Crystal; Space group; experiment; Functional; G [GPa]; Modulus of elasticity [GPa]
cubic HoPt₂; Fd-3m; -; DFT (r2SCAN); 83; 215
Gd2ICl5; Pm; -; DFT (r2SCAN); 11; 26
chalcopyrite ZnGeAs₂; I-42d; -; r²SCAN+rVV10; 44; 110
AuCl2; P-1; -; r²SCAN+rVV10; 5; 14
monoclinic CsLiCrO₄; P2₁/c; -; DFT (r2SCAN); 11; 29
monoclinic Li₂GeO₃; C2/c; -; DFT (r2SCAN); 90; 218
cubic Cu₃Ge; Pm-3m; -; DFT (r2SCAN); 51; 136
Zr2Ni; I4/mcm; Zr2Ni (I4/mcm): Young's modulus = 76.82 GPa (polycrystal, film, nanoindentation); DFT-PBEsol; 25; 69
Zr2Si; I4/mcm; -; DFT (r2SCAN); 95; 230
orthorhombic Zr₄SiC₂; Cmcm; -; DFT (r2SCAN); 103; 256
Ag2GaAlS4; I-4; -; DFT (r2SCAN); 20; 55
GaS; R3m; -; r²SCAN+D4; 23; 56
orthorhombic ScReAl; Imma; -; DFT (r2SCAN); 78; 201
KFeMo2O8; P-3m1; -; r²SCAN+U; 24; 60
AgCuHgSiS4; I-4; -; DFT (r2SCAN); 22; 61
trigonal GeSb₄Se₄; P-3m1; -; r²SCAN+rVV10; 22; 55
Ni3AgN; Pm-3m; -; DFT (r2SCAN); 75; 202
SrTi5O11; Pnma; -; DFT (r2SCAN); 75; 198
NaCl-type DyBi; -; -; DFT (r2SCAN); 37; 93
Ca5Au3; I4/mcm; -; DFT (r2SCAN); 16; 42
Na2CuO2; Cmc21; -; DFT (r2SCAN); 28; 74
orthorhombic Mn₃B; Cmcm; -; DFT (r2SCAN); 117; 261
triclinic CuWO4; P-1; -; DFT (r2SCAN); 57; 148
monoclinic Na₃HgF₇; Cm; -; DFT (r2SCAN); 17; 45